Simulation summary

AlB3N4 (Pmm2), 3 GPa
functional: vdW-DF2
theoretical E_gap: 2.94 eV

InP2Ti (P4/mmm)
functional: rVV10
average volume per atom: 19.2 Å³/atom

Al3GaO6 (R3), +1% [0001] uniaxial strain
functional: PBE+D3(BJ)
electron band mass: 0.38 m0

K2NbO6Ta (R3m), under biaxial strain of -3% in the (11-20) plane
functional: DFT-PBE
theoretical lowest direct band-gap energy E_dir: 2.124 eV

L10 NiFe (P4/mmm), -0.75% biaxial strain in the (001) plane
functional: AM05
magnetic moment per atom: 1.60 μ_B/atom
experiment: unstrained Fe0.5Ni0.5 (alloy, Fm-3m): saturation moment per atom = 1.69 μB (experimental value quoted from Swartzendruber et al.)

AlN3Sc2 (Cm)
functional: revPBE
remark: doubtful: it includes the strain energy of another functional's geometry
heat of formation: -1.59 eV per atom

Ga3In5O12 (P1), under biaxial strain of +1% in the (001) plane
functional: PET-OMAD-S (machine-learned potential)
E_strained − E_unstrained: 1.744 meV atom⁻¹
average in-plane normal stress (+ tensile, − compressive): 2.508 GPa

wurtzite InP (P63mc)
functional: r²SCAN+D3(BJ)
theoretical lowest direct band-gap energy E_dir: 1.165 eV
experiment: InP (P63mc): band gap = 1.42 eV (nanostructure, 300 K, photoluminescence)

hafnium oxysulfide (HfOS) (P2_13)
functional: PET-OMAD-S (machine-learned potential)
isotropic shear modulus μ (Hill approximation): 57.40 GPa
polycrystalline Young's modulus (Hill): 151.8 GPa
C11: 213.5 GPa
C12: 106.8 GPa
C44: 60.29 GPa
Poisson's ratio (Hill): 0.322

NbW2Ta (P2/m), -1.6% biaxial strain in the (001) plane
functional: DFT-PBE
average volume per atom: 16.8 Å³/atom

O2SnZn (P4mm)
functional: DFT (LDA)
remark: doubtful: it includes the strain energy of another functional's geometry
heat of formation: -1.33 eV per atom

Na3AlP2 (C2/c), -1.5% biaxial strain in the (001) plane
functional: DFT-r2SCAN
electron band mass: 0.50 m0

CoNi7Si4 (P-3m1)
functional: r²SCAN+rVV10
N(E) within ~0.4 eV of EF: 0.531 states/eV per atom

O6SnSr2Zr (P4/mmm)
functional: PW91
electron band mass: 0.33 m0

B20 nickel monosilicide (P2_13), under biaxial strain of +2.4% in the (001) plane
functional: DFT (LDA)
N(E) within ~0.2 eV of EF: 0.314 states/eV per atom

LiO6Ti2Y (Pmn2_1)
functional: DFT-PBEsol
remark: doubtful
electron band mass: 3.15 m0

CdS4Zn3 (P3m1), under biaxial strain of +3% in the (0001) plane
functional: mBJ
electron band mass: 0.29 m0

AlBiO6Sc2 (R3)
functional: r²SCANh
theoretical lowest direct band-gap energy E_dir: 3.887 eV

MgScSe2I (I-4m2)
functional: MS2
remark: doubtful: it includes the strain energy of another functional's geometry
heat of formation: -1.31 eV per atom

yttrium orthoaluminate (YAlO3) (R-3)
functional: HSE06@PBE
theoretical lowest direct band-gap energy E_dir: 6.756 eV

F2N2PbSi (Cmmm), 2.5 GPa
functional: DFT-PBEsol
remark: doubtful
N(E) within ~0.2 eV of EF: 0.139 states/eV per atom

AlCs2H6Li (Fm-3m)
functional: DFT-PBE
electron band mass: 0.45 m0

AlBiO3 (I4/mcm), using the YAlO3 cell parameters
functional: HSE06@PBE
theoretical E_gap: 2.82 eV

WO3 (P-421m), at 8 GPa
functional: DFT-PBE
remark: doubtful: it includes the strain energy of another functional's geometry
enthalpy with the P4/ncc phase taken as zero: 33.30 meV atom⁻¹

TaMo3S8 (P-6m2)
functional: GFN1-xTB (tight binding)
remark: without LO-TO splitting
highest-frequency Γ mode without LO–TO splitting: 407 cm-1

Al3BN4 (P3m1), 6 GPa
functional: DFT-PBE
average volume per atom: 9.3 Å³/atom

Ga2PAs (P3m1), +1.6% biaxial strain in the (0001) plane
functional: MACE-MPA-0+D3(BJ) (machine-learned potential)
remark: without LO-TO splitting
highest-frequency Γ mode without LO–TO splitting: 332 cm-1

CoCu2 (P-3m1)
functional: DFT-PBEsol
N(E) within ~0.2 eV of EF: 0.779 states/eV per atom
average band velocity magnitude at EF: 3.836 10⁵ m/s
spin polarization around the Fermi energy: -55.28 %
largest atomic spin magnetic moment: 1.461 Bohr magnetons

PbSe4W (I4_1/a)
functional: r²SCAN+rVV10
C13: 30.00 GPa
C33: 33.37 GPa
C44: 5.53 GPa
Poisson's ratio (Hill): 0.397
longitudinal sound speed in the polycrystalline material: 2.602 km s⁻¹
transverse elastic wave velocity in the polycrystal: 1.076 km s⁻¹

Ga5N6Sc (R3), using the Ga5AlN6 cell parameters
functional: DFT-PBEsol
hole eff. mass (directional harmonic avg.): 0.674 m0

zincblende gallium arsenide, +1% [111] uniaxial strain
functional: bond-order (force field)
average volume per atom: 22.8 Å³/atom
experiment: unstrained GaAs (F-43m): volume = 22.59 Å³/atom (diffraction)

arsenic(III) sulfide (As2S3) (C2/m)
functional: r²SCAN+rVV10
minimum optical phonon frequency ω_min at the Γ point (imaginary modes negative): 58.59 cm-1